Calculated properties

Within r²SCAN, Sc3AuO6 (P-1) is found to have a length of lattice vector a of 3.272 Å, a unit-cell edge length b of 5.285 Å, a unit-cell parameter c of 6.784 Å, a theoretical density of 6.198 g/cm3, a nearest-neighbor distance averaged over all atoms of 2.029 Å and an avg. distance from Sc to its 6 NNs of 2.148 Å. Within r²SCAN, AuSnBi intermetallic (F-43m) is found to have a length of lattice vector a of 6.883 Å, a theoretical density of 10.69 g/cm3 and a nearest-neighbor distance averaged over all atoms of 2.981 Å. Within r²SCAN, AgCuF6 (silver copper fluoride) (P312) is found to have a length of lattice vector a of 4.851 Å, a theoretical density of 5.000 g/cm3 and a nearest-neighbor distance averaged over all atoms of 1.905 Å. Within r²SCAN, CdO (F-43m) (at 9 GPa) is found to have a length of lattice vector a of 4.975 Å, a theoretical density of 6.928 g/cm3, a nearest-neighbor distance averaged over all atoms of 2.154 Å, a min. Cd–1NN distance of 2.154 Å, a maximum first-shell Cd–neighbour separation r_max of 2.154 Å and a volumetric strain of -6.861 %. When CdO (Fm-3m) at ambient pressure is measured, the density is 8.15 g/cm³ (293 K, crystalline). In2PdNi intermetallic (P4/mmm) was studied in r²SCAN, where its length of lattice vector a equals 4.521 Å, its unit-cell parameter c equals 3.204 Å, its theoretical density equals 10.01 g/cm3, its nearest-neighbor distance averaged over all atoms equals 2.771 Å, its min. Ni–1NN distance equals 2.771 Å and its maximum first-shell Ni–neighbour separation r_max equals 2.771 Å. Ge2Bi2STe4 (R3m) was studied in r2SCAN+rVV10, where its length of lattice vector a equals 4.185 Å, its unit-cell parameter c equals 53.18 Å, its theoretical density equals 6.828 g/cm3 and its nearest-neighbor distance averaged over all atoms equals 2.902 Å. AgIn2AsS2 (I-4m2) was studied in HSE, where its length of lattice vector a equals 4.171 Å, its unit-cell parameter c equals 17.97 Å, its theoretical density equals 5.062 g/cm3, its nearest-neighbor distance averaged over all atoms equals 2.542 Å, its min. S–1NN distance equals 2.517 Å and its maximum first-shell S–neighbour separation r_max equals 2.582 Å. Within r²SCAN, iron tetranitride (P-1) ((001) plane strained biaxially by -1%) is found to have a length of lattice vector a of 2.930 Å, a unit-cell edge length b of 3.709 Å, a unit-cell parameter c of 3.781 Å, a theoretical density of 5.064 g/cm3, a nearest-neighbor distance averaged over all atoms of 1.442 Å and a min. N–1NN distance of 1.313 Å. Bi2Te2Se (Immm) was studied in r²SCAN, where its length of lattice vector a equals 4.272 Å, its unit-cell edge length b equals 6.312 Å, its unit-cell parameter c equals 12.87 Å, its theoretical density equals 7.199 g/cm3 and its nearest-neighbor distance averaged over all atoms equals 3.022 Å. As measured, Bi2Te2Se (kawazulite, R-3m) has a density of 7.5 g/cm³. Within r²SCAN, In2NP (P3m1) ((0001) plane strained biaxially by -0.75%) is found to have a length of lattice vector a of 3.823 Å, a unit-cell parameter c of 12.71 Å, a theoretical density of 5.669 g/cm3, a nearest-neighbor distance averaged over all atoms of 2.290 Å, a min. N–1NN distance of 2.157 Å and a maximum first-shell N–neighbour separation r_max of 2.279 Å. Al3AsSb2 (P3m1) (-2.4% biaxial strain in the (0001) plane) was studied in r²SCAN, where its length of lattice vector a equals 4.153 Å, its unit-cell parameter c equals 10.56 Å, its theoretical density equals 4.204 g/cm3, its nearest-neighbor distance averaged over all atoms equals 2.540 Å, its min. Sb–1NN distance equals 2.601 Å and its maximum first-shell Sb–neighbour separation r_max equals 2.666 Å. Within HSE06+D3, antimony trifluoride (Ama2) (at 1.5 gigapascals) (remark: doubtful: two programs disagree under rVV10) is found to have a length of lattice vector a of 7.050 Å and a volumetric strain of -6.660 %. Measurements on SbF3 (Ama2) find a = 7.26, b = 7.46, c = 4.95 Å (single crystal, single-crystal diffraction, on the paper's own axes). SiGe (P-6m2) was studied in r²SCAN, where its length of lattice vector a equals 3.905 Å, its unit-cell parameter c equals 6.452 Å, its theoretical density equals 3.925 g/cm3, its nearest-neighbor distance averaged over all atoms equals 2.380 Å, its min. Si–1NN distance equals 2.365 Å and its maximum first-shell Si–neighbour separation r_max equals 2.396 Å. chalcopyrite cadmium germanium arsenide (I-42d) was studied in r²SCAN, where its length of lattice vector a equals 5.981 Å, its unit-cell parameter c equals 11.30 Å, its theoretical density equals 5.504 g/cm3, its nearest-neighbor distance averaged over all atoms equals 2.496 Å, its min. Ge–1NN distance equals 2.446 Å and its maximum first-shell Ge–neighbour separation r_max equals 2.446 Å. As measured, it has a = 5.943, c = 11.217 Å (tetragonal) and a density of 5.6 g/cm³ (chalcopyrite, pycnometric). Within r²SCAN, V4Ni intermetallic (C2/m) ((001) plane strained biaxially by +3%) is found to have a length of lattice vector a of 12.35 Å, a unit-cell edge length b of 4.410 Å, a unit-cell parameter c of 2.404 Å, a theoretical density of 6.714 g/cm3, a nearest-neighbor distance averaged over all atoms of 2.404 Å and a min. Ni–1NN distance of 2.404 Å. Within HSE, Na2MgSiSe4 (I-42m) is found to have a length of lattice vector a of 7.577 Å, a unit-cell parameter c of 6.537 Å, a theoretical density of 3.666 g/cm3 and a nearest-neighbor distance averaged over all atoms of 2.541 Å.